[r2SCAN] ZnNaP (P-6m2): V/N = 20.6 Å³ per atom
[r2SCAN] TlNi2Se2 (I4/mmm): V/N = 20.1 Å³ per atom [measured: volume 20.28 Å³/atom (diffraction)]
[MEAM (force field)] Cu7Ni5 (P3m1), -2.4% biaxial strain in the (0001) plane: V/N = 11.0 Å³ per atom
[PBEsol] ZnHg2Te3 (P-3m1): V/N = 25.6 Å³ per atom
[PBEsol] C15b SnCu4Mg, -0.75% uniaxial strain along [001]: V/N = 14.1 Å³ per atom
[SCAN] CsCl-type GaRu, +0.75% biaxial strain in the (001) plane: V/N = 13.4 Å³ per atom [measured: unstrained GaRu (Pm-3m): volume 13.64 Å³/atom (diffraction)]
[HSE06] Cu2CsP (I4_1/amd): V/N = 30.8 Å³ per atom
[PET-MAD-S 1.6 (machine-learned potential)] CdSiF6 (R-3): V/N = 12.3 Å³ per atom
[PBEsol] Al2InP2Sb (Imm2): V/N = 24.6 Å³ per atom
[PET-OMat-S+D3(BJ) (machine-learned potential)] magnesium germanium nitride (R-3m), +1% uniaxial strain along [1-100]: V/N = 9.5 Å³ per atom
[HSE06] zircon-type lutetium phosphate (I4_1/amd): V/N = 11.6 Å³ per atom [measured: volume 11.40 Å³/atom (diffraction)]
[r2SCAN] Zn2TlKP2 (P-3m1): V/N = 23.8 Å³ per atom
[r2SCAN] InScCS (P2/m), +1.5% uniaxial strain along [001]: V/N = 16.2 Å³ per atom
[optB88-vdW] ZrWS4 (Cmm2): V/N = 20.6 Å³ per atom
[SevenNet-l3i5 (machine-learned potential)] cubic perovskite potassium nickel trifluoride: V/N = 13.5 Å³ per atom
[PBEsol] silver thiophosphate (I-42m), -2% biaxial strain in the (001) plane: V/N = 20.6 Å³ per atom [measured: unstrained Ag3PS4 (Pmn21): volume 21.32 Å³/atom (diffraction)]